DFT results

Experiment gives CeMoO4Cl (Pc) a volume of 15.71 Å³/atom (297 K, diffraction). CeMoO4Cl (Pc) was studied in DFT-PBE, where its volume per atom equals 16.1 Å³ per atom.
Within DFT-r2SCAN, the barium ruthenium oxide Ba4Ru3O10 (Cmce) is found to have a volume per atom of 14.8 Å³ per atom.
Within PET-OMATPES (a learned potential that was trained on r²SCAN), at its own relaxed structure and not DFT's, MnBr2 (P-3m1) is found to have a volume per atom of 28.0 Å³ per atom.
Experiment gives Gd2O3 (Ia-3) a volume of 15.70 Å³/atom (diffraction). Within HSEsol, Gd2O3 (Ia-3) is found to have a volume per atom of 15.4 Å³ per atom.